Within LDA (VWN), Pb2In2STe4 (P-3m1, #164) is found to have a density of electronic states g(E) within roughly 0.2 eV on either side of the Fermi level of 0.055 states/eV per atom. Within r2SCAN, RuPdNi2Ge2 (P4mm, #99) is found to have a c-axis resistivity scaling figure of merit (ρ0λ) of 19.67 10⁻¹⁶ Ω m². Within OFR2, β-ZrSi (Cmcm) (+1% biaxial strain in the (010) plane) is found to have a V/N of 17.7 Å³/atom. Experimentally, unstrained ZrSi (Cmcm) has a volume of 17.49 Å³/atom (diffraction). Within r2SCAN, LiNbSO6 (R3, #146) (remark: doubtful: two programs disagree under PBEsol) is found to have an E_f of -1.83 eV per atom. Within PBEsol, KAgCaSeS (P-1, #2) (remark: without LO-TO splitting) is found to have a highest optical phonon frequency at Γ of 346 cm^-1. Ba2IrZnO6 (Fm-3m, #225) (+2% equibiaxial strain in (001), other strain components zero) was studied in LDA (remark: not the ground state), where its density of electronic states g(E) within roughly 0.2 eV on either side of the Fermi level equals 0.600 states/eV per atom, its spin polarization around the Fermi energy equals 17.24 % and its largest single-site spin moment (m_max) equals 1.055 Bohr magnetons. CrFe5Ir2N2 (I4/mmm, #139) was studied in PET-OMat-S (machine-learned potential), where its compression modulus equals 100 GPa. Sc3Pd2Ni (P4/mmm, #123) was studied in HSE06, where its E_f equals -0.87 eV per atom. GePb4C (Cm, #8) was studied in PBEsol, where its E_f equals 0.61 eV per atom. Within HSE06, LaSbO4 (I41/a, #88) is found to have a crystal density of 6.284 g/cc, a mean nearest-neighbour distance of 1.990 Å, a unit-cell edge length a of 5.416 Å, a lattice parameter c of 11.70 Å and a mean distance d_avg of the 4 nearest atoms from the Sb site of 1.891 Å. elpasolite Cs2AgBiBr6 was studied in HSEsol, where its computed band gap Eg equals 2.13 eV. When it is measured, the band gap is 1.95 eV (double perovskite). HfMoTi2Si4 (Pm) was studied in PET-OMat-S (machine-learned potential), where its V/N equals 15.2 Å³/atom.